Static dielectric constant: calculated and measured

manganocolumbite (MnNb2O6)
- calculated, GGA-PBEsol: 28.3
- calculated, GGA-PBE: 29.3
- calculated, DFT-LDA: 29.5
- experiment: 20.9 (ceramic, at 6.8 GHz)
- experiment: 22.4 (ceramic, microwave frequency)

Li3Al(BO3)2 (P-1)
- calculated, r²SCAN: 5.97
- experiment: 4.9 (ceramic, microwave frequency)
- experiment: 4.2 (ceramic, at 16.8 GHz, sintered at 650 C)

CdSb (Pbca)
- calculated, r2SCAN+D3: 28.9
- calculated, r²SCAN: 29.8
- calculated, r2SCAN+D4: 29.2
- experiment: 16.4

CoTiO3 (R-3)
- calculated, PBE0: 20.4
- calculated, HSE: 20.4
- calculated, HSEsol: 19.5
- experiment: 19.5 (ceramic, microwave frequency)

cubic CoO (Fm-3m)
- calculated, PBE0: 13.6
- calculated, r2SCAN+U, with HSE06's ε∞: 13.7
- calculated, HSE: 13.6
- experiment: 12.9 (single crystal, 298 K, dielectric measurement)
- experiment: 14.8 (295 K, infrared reflectivity)
- experiment: 13 (distorted rocksalt, antiferromagnetic, single crystal, dielectric spectroscopy)
- experiment: 13.4 (at 450 MHz)

gamma-CuBr
- calculated, PBE0: 6.49
- calculated, GGA-PBE: 9.54
- calculated, r²SCAN: 7.27
- experiment: 7.9 (295 K)

Ba(N3)2 (P21/m)
- calculated, HSE: 7.6
- calculated, PBE0: 7.49
- calculated, GGA-PBE: 8.07
- experiment: 7.7

wurtzite CdS
- calculated, HSE: 8.66
- calculated, r²SCAN: 8.91
- calculated, GGA-PBE: 10
- experiment: 9.53 (compressional-mode transducer orientation)
- experiment: 8.9 (hexagonal, single crystal)

rhombohedral BiFeO3 (R3c)
- calculated, r2SCAN+U, with HSE06's ε∞: 42.3
- calculated, PBE+U: 45.3
- calculated, HSE: 37.4
- experiment: 30

orthorhombic LaGaO3 (Pnma)
- calculated, DFT-LDA: 26
- calculated, PBE0: 25.9
- calculated, HSE: 26
- experiment: 26 (orthorhombic perovskite)
- experiment: 25 (orthorhombic, at 1 MHz)
- experiment: 27 (by microwave measurement, on a polycrystal)

perovskite YCrO3
- calculated, r2SCAN, with HSE06's ε∞: 16.1
- calculated, r2SCAN+U and HSE06: 15.9
- calculated, r2SCAN+U, with HSE06's ε∞: 15.9
- experiment: 21.7 (polycrystal, impedance spectroscopy)

B1 SrSe
- calculated, GGA-PBE: 11.9
- calculated, GGA-PBEsol: 11.46
- calculated, r²SCAN: 10.43
- experiment: 8.5